Sn3As4 [P-43m] was studied in mBEEF, where its computed minimum direct band gap equals 0.741 eV.

Within r²SCAN, AlNbO4 [I-4m2] is found to have a computed band gap of 2.11 eV.

MgPb3SnS5 [R3m] (-3.6% uniaxial deformation along [0001]) was studied in HSE, where its computed band gap equals 0.61 eV.

Within rVV10, Sb2O3 [P21/c] ((010) in-plane biaxial strain of -2.4%) is found to have an average volume per atom of 16.6 A^3/atom. As measured, unstrained Sb2O3 (Fd-3m) has a volume of 17.10 Å³/atom (diffraction).

Hg3SSe2 [P3m1] (pressure: 8 GPa) was studied in r²SCAN+D4, where its average volume per atom equals 25.0 A^3/atom.

Na3BiSe4 [I-42m] was studied in MACE-MPA-0 (machine-learned potential), where its VRH shear modulus G equals 3.99 GPa, its modulus of elasticity (Hill average) equals 11.24 GPa, its elastic modulus C11 equals 28.50 GPa, its elastic modulus C12 equals 21.51 GPa, its elastic modulus C13 equals 19.43 GPa and its elastic modulus C33 equals 19.78 GPa.

CsRbAgSb [P21/m] was studied in SCAN+rVV10, where its hole conductivity effective mass (directional harmonic mean) equals 1.668 m0.

LiAgCu [Imm2] was studied in r²SCAN, where its crystal density equals 6.971 g/cc, its average nearest-neighbour interatomic distance equals 2.657 angstrom, its a equals 2.721 angstrom, its lattice constant b equals 3.885 angstrom, its unit-cell parameter c equals 8.037 angstrom and its ⟨dNN⟩ (Li site, 12-fold coordination) equals 2.718 angstrom.

Within MACE-MPA-0 (machine-learned potential), YAuGe [P63mc] is found to have an average volume per atom of 21.3 A^3/atom. In experiments on YAuGe (P63mc), the volume is 20.52 Å³/atom (diffraction).

Sn3ZnO4 [Amm2] (-1% biaxial strain in the (001) plane) was studied in HSE06+D3, where its a equals 3.841 angstrom, its lattice constant b equals 7.346 angstrom, its unit-cell parameter c equals 9.713 angstrom, its crystal density equals 5.883 g/cc, its average nearest-neighbour interatomic distance equals 2.084 angstrom and its shortest Zn–X distance (X in the first shell) equals 1.982 angstrom.

Nb6CN5 [P-6m2] was studied in GGA-PBEsol, where its elastic modulus C33 equals 809.9 GPa, its elastic modulus C44 equals 200.9 GPa, its VRH Poisson's ratio equals 0.242, its polycrystalline longitudinal sound velocity equals 8.543 km/s, its shear sound speed (polycrystalline) equals 4.984 km/s and its elastic-constant Debye temperature TD equals 745.8 K.

CdBe2S2Se [Imm2] (+1.6% uniaxial strain along [100]) was studied in DD-r²SCANH, where its computed band gap equals 3.38 eV.

Pt2Cu2AsPS4 [Cm] (pressure: 8 GPa) was studied in r²SCAN+SOC, where its average volume per atom equals 16.1 A^3/atom.

SbScO3 [R3m] was studied in vdW-DF-cx, where its conduction-band effective mass equals 0.55 m0.

Within LDA, Pd3Ni3GeSi2 [P-6] is found to have a computed band gap of 0.00 eV.

Nb2CuSn [P4/mmm] was studied in optPBE-vdW (remark: without LO-TO splitting), where its highest-frequency Γ mode without LO–TO splitting equals 236 cm⁻¹.

Within WC, SrLaO4 [Cm] ((100) in-plane biaxial strain of +2.25%, no out-of-plane cell relaxation) (remark: doubtful: the average over energy may be far from the value at the Fermi level itself, and can even change the other way) is found to have an electronic DOS in a window of about ±0.2 eV centered on the Fermi energy of 1.119 states/eV per atom.

Within GGA-PBEsol, Al2STe2 [Imm2] is found to have an ε(0) of 9.9.

Within GGA-PBEsol, α-AgGaO2 is found to have a ΔEf of -1.33 eV atom⁻¹.

Pb3ZnSTe3 [Amm2] was studied in HSE, where its ΔEf equals -0.45 eV atom⁻¹.

Within HSE, Cd2Zn3S2Te3 [R3m] (pressure: 1.5 GPa) is found to have an a of 4.222 angstrom, a unit-cell parameter c of 52.09 angstrom, a crystal density of 5.377 g/cc, an average nearest-neighbour interatomic distance of 2.539 angstrom, a shortest Zn–X distance (X in the first shell) of 2.322 angstrom and a first-shell Zn bond distance (max.) of 2.624 angstrom.

Ti4S2Se5Te [P3m1] was studied in r²SCAN+D3(BJ), where its average volume per atom equals 21.8 A^3/atom.

Nb3GaC2 [P63/mmc] was studied in PET-OMAD-S (machine-learned potential), where its ΔEf equals -0.62 eV atom⁻¹.

InAl5As3Sb3 [P3m1] was studied in r²SCAN, where its computed minimum direct band gap equals 0.785 eV.